Task: estimate the GGA-PBEsol result for CoNi2Cu in C2/m.
Answer: calculated band gap 0.00 eV

Task: estimate the GGA-PBEsol result for SrPbTi2O6 (strontium lead titanium oxide) in P4/mmm (-1% (001) biaxial strain).
Answer: calculated band gap 1.92 eV
When Pb0.5Sr0.5TiO3 (alloy) is measured, the optical gap is 3.55 eV (film).

Task: estimate the LAK result for CsCu2Cl3 (cesium copper chloride) in Cmcm.
Answer: calculated band gap 2.48 eV
When CsCu2Cl3 (Cmcm) is measured, the optical gap is 4.33 eV (film, 90 K, optical absorption).

Q: What does optB86b-vdW give for WMo3S6Te2 in Imm2 ((010) in-plane biaxial strain of +3%, no out-of-plane cell relaxation) (remark: doubtful: the gap is so narrow that the bands may be crossed or inverted)?
A: The calculated band gap is 0.10 eV.

Task: estimate the GW (G0W0@PBE) result for AlGa2N3 (aluminum gallium nitride) in Cc.
Answer: calculated band gap 3.84 eV
As measured, AlGa2N3 (alloy, P63mc) has a band gap of 4.09 eV (film, photoluminescence peak).

Q: What does GGA-PBEsol give for MgCdZnTe3 (magnesium cadmium zinc telluride) in P3m1?
A: The calculated band gap is 0.89 eV.

Task: estimate the r²SCAN result for Ge3HfTi2O9 in P4mm.
Answer: calculated band gap 1.76 eV

Task: estimate the HSE06@PBE result for Al2TaNbO8 (aluminum tantalum niobium oxide) in Pnc2 ((100) in-plane biaxial strain of +1.5%, no out-of-plane cell relaxation).
Answer: calculated band gap 4.86 eV